Q: What does DFT (PBEsol) give for Br$_\text{Se}$ (site 1 of 6) in a sheet of WMo$_4$S$_4$Se$_6$ (sublattice concentration 1/12)?
A: The cell length a is 3.222 Å, the length of lattice vector b is 27.78 Å, the geometric thickness (center to center of the outermost atoms) is 3.711 Å, the ⟨d$_{NN}$⟩ (dopant site, 3-fold coordination) is 2.645 Å and the relative variation of the area per atom is 0.001 %.

Q: What does HSE06 hybrid DFT give for WRh$_2$Al (No. 123)?
A: The single-crystal elastic constant C33 is 434.4 GPa, the single-crystal elastic constant C44 is 182.8 GPa, the VRH Poisson's ratio is 0.254, the longitudinal wave velocity of the polycrystalline aggregate is 6.226 km/s, the transverse elastic wave velocity in the polycrystal is 3.573 km/s and the elastic-constant Debye temperature T$_D$ is 493.7 K.

Task: estimate the mBEEF result for TiCoPtAl (No. 119).
Answer: calculated band-gap energy 0.00 eV

Task: estimate the DFT-LDA result for Pb$_\text{Ga}$ in lithium tetraiodogallate (LiGaI$_4$) (No. 82) (sublattice concentration 1/5).
Answer: total magnetic moment per cell 0.999 Bohr magnetons and maximum local spin moment 0.123 Bohr magnetons

Task: estimate the r2SCAN meta-GGA result for the (010) surface of MgRh$_2$Zn$_3$ (No. 11) (6.0 Å slab).
Answer: calculated band-gap energy 0.00 eV

Task: estimate the HSE06 hybrid DFT result for Al$_2$S$_2$Te (No. 109).
Answer: cell volume per atom 25.7 Å3/atom

Task: estimate the r2SCAN meta-GGA result for Sb substituting for Ca in cubic CaSiO3 perovskite (Pm-3m) (1 in 8).
Answer: total magnetic moment per cell 0.988 Bohr magnetons and maximum local spin moment 0.450 Bohr magnetons

Q: What does DFT-LDA give for a 2D form of stannous chloride (SnCl$_2$) (No. 12) (number of layers: 1) (remark: doubtful: the cells may differ in a second way, such as a distortion that only some of them made, so their differences needn't come from the stated change)?
A: The ionisation energy is 6.41 eV.
Measurements on SnCl2 (Pnma) find an ionisation energy of 6.6 eV (film, UPS).

Q: What does r2SCAN meta-GGA give for Ga$_\text{Al}$ in MgZr$_6$Al (No. 123) (sublattice concentration 1/4)?
A: The density of electronic states g(E) within roughly 0.4 eV on either side of the Fermi level is 0.883 states/eV per atom.

Q: What does DFT (PBEsol) give for neutral Vac$_\text{C}$ (next to 6 Ta) in Ta$_5$WC$_6$ (No. 12) (36-atom supercell, elemental reference states) (remark: doubtful)?
A: The formation enthalpy is 0.47 eV.

Task: estimate the revTPSS result for WPt$_2$Si$_3$ (No. 26).
Answer: density of electronic states g(E) within roughly 0.4 eV on either side of the Fermi level 0.213 states/eV per atom

Q: What does DFT (PBEsol) give for the (11$\bar{2}$0) surface of Rb$_4$PtAs$_2$ (No. 166) (5.8 Å slab)?
A: The surface energy γ is 0.21 J/m².